Computed values

Q: What does HSE give for intermetallic CaCu4In [F-43m, cubic] (uniaxially strained by +1.5% along [001], zero transverse strain) (remark: without LO-TO splitting)?
A: The highest Γ-point phonon frequency is 226 cm⁻¹.

Q: What does r²SCAN give for BGaAl3As5 [Imm2] (remark: without LO-TO splitting)?
A: The highest Γ-point phonon frequency is 573 cm⁻¹.

Task: estimate the r²SCAN result for Al5Sb3Se3 [Pmm2, orthorhombic] (remark: without LO-TO splitting).
Answer: highest Γ-point phonon frequency 412 cm⁻¹

Task: estimate the GGA-PBEsol result for indium(III) antimonide (+1% uniaxial deformation along [110]) (remark: without LO-TO splitting).
Answer: highest Γ-point phonon frequency 173 cm⁻¹
Experiment gives unstrained InSb (zinc blende, F-43m) a highest zone-centre phonon of 180 cm⁻¹ (Raman spectroscopy).

Task: estimate the r²SCAN result for D022 TaNi3 [I4/mmm] (+2.4% biaxial strain in the (100) plane) (remark: without LO-TO splitting).
Answer: highest Γ-point phonon frequency 252 cm⁻¹

Task: estimate the PET-OMat-S (machine-learned potential) result for intermetallic Hf2TiRh3 [P4/mmm, tetragonal] (remark: without LO-TO splitting).
Answer: highest Γ-point phonon frequency 223 cm⁻¹

Q: What does SevenNet-0 (machine-learned potential) give for MnRh2Si (manganese rhodium silicide) [Fm-3m, cubic] (remark: without LO-TO splitting)?
A: The highest Γ-point phonon frequency is 241 cm⁻¹.

Q: What does HSE06+D3(BJ) give for SnS2 [R-3m] (+1.6% biaxial strain in the (0001) plane) (remark: without LO-TO splitting)?
A: The highest Γ-point phonon frequency is 365 cm⁻¹.
In experiments on unstrained SnS2 (P-3m1), the highest zone-centre phonon is 339 cm⁻¹ (single crystal, room-temperature far-infrared reflectivity).

Task: estimate the PET-OMat-S (machine-learned potential) result for Y2Sc2Se3S [Pm, monoclinic] (-2% biaxial strain parallel to (001)) (remark: without LO-TO splitting).
Answer: highest Γ-point phonon frequency 321 cm⁻¹

Q: What does PET-OMat-S (machine-learned potential) give for intermetallic Zr2PtAl3 [Cmmm, orthorhombic] (remark: without LO-TO splitting)?
A: The highest Γ-point phonon frequency is 312 cm⁻¹.

Task: estimate the MACE-MPA-0 (machine-learned potential) result for Sr2Sc [I4/mmm] (remark: without LO-TO splitting).
Answer: highest Γ-point phonon frequency 128 cm⁻¹

Task: estimate the HISS result for Ti4N (titanium nitride) [Cmmm, orthorhombic] (remark: without LO-TO splitting).
Answer: highest Γ-point phonon frequency 608 cm⁻¹

Task: estimate the vdW-DF3-opt2 result for InSiS3 [P-31m, trigonal] (ε_biax = +1% in the (0001) plane, all other strains zero) (remark: without LO-TO splitting).
Answer: highest Γ-point phonon frequency 562 cm⁻¹

Q: What does r²SCAN give for intermetallic TaVIr6Al4 [I4/mmm, tetragonal] (remark: without LO-TO splitting)?
A: The highest Γ-point phonon frequency is 402 cm⁻¹.

Task: estimate the GGA-PBEsol result for La4Ga2Al [R-3m] (remark: without LO-TO splitting).
Answer: highest Γ-point phonon frequency 207 cm⁻¹

Q: What does GGA-PBEsol give for V4SiC2P [P-6m2] (remark: without LO-TO splitting)?
A: The highest Γ-point phonon frequency is 678 cm⁻¹.

Task: estimate the r²SCAN result for KCuI2 (potassium copper iodide) [I-42d, tetragonal] (remark: without LO-TO splitting).
Answer: highest Γ-point phonon frequency 149 cm⁻¹

Q: What does HSE give for Zr3SiSe [Cmcm, orthorhombic] (remark: without LO-TO splitting)?
A: The highest Γ-point phonon frequency is 359 cm⁻¹.

Q: What does GGA-PBEsol give for Ti2NbC (titanium niobium carbide) [C2/m, monoclinic] (remark: without LO-TO splitting)?
A: The highest Γ-point phonon frequency is 659 cm⁻¹.

Task: estimate the PET-MAD-S 1.6 (machine-learned potential) result for VTaGe4 (vanadium tantalum germanide) [C2/m, monoclinic] (at 20 GPa) (remark: without LO-TO splitting).
Answer: highest Γ-point phonon frequency 320 cm⁻¹

Task: estimate the GGA-PBEsol result for Ta4ZrNbW2Co4 [Amm2, orthorhombic] (ε_biax = +1.5% in the (001) plane, all other strains zero) (remark: without LO-TO splitting).
Answer: highest Γ-point phonon frequency 314 cm⁻¹

Q: What does MACE-MPA-0 (machine-learned potential) give for Zr2Nb2CN3 [Cmmm, orthorhombic] (remark: without LO-TO splitting)?
A: The highest Γ-point phonon frequency is 573 cm⁻¹.

Task: estimate the r²SCAN result for Hf6CNO [P312] (remark: without LO-TO splitting).
Answer: highest Γ-point phonon frequency 602 cm⁻¹

Q: What does r²SCAN give for Zn4SSe3 [P3m1, trigonal] (-1.5% biaxial strain parallel to (0001)) (remark: without LO-TO splitting)?
A: The highest Γ-point phonon frequency is 320 cm⁻¹.